DFT results

When tetragonal TiHfPb2O6 (space group #99) is calculated with MACE-MPA-0 (machine-learned potential), the average volume per atom is 14.0 Å³/atom.

We ran Stillinger-Weber (force field) on orthorhombic Cd3TeS2 (space group #36) (+1.2% uniaxial strain along [100]) and found that its average volume per atom is 27.7 Å³/atom.

When InAlN2 (space group P3m1) (-0.75% uniaxial strain along [0001]) is calculated with PBEsol, the average volume per atom is 12.8 Å³/atom.

When hexagonal CdS is calculated with MACE-MPA-0 (machine-learned potential), the average volume per atom is 26.3 Å³/atom. Measurements on it find a volume of 25.12 Å³/atom (diffraction).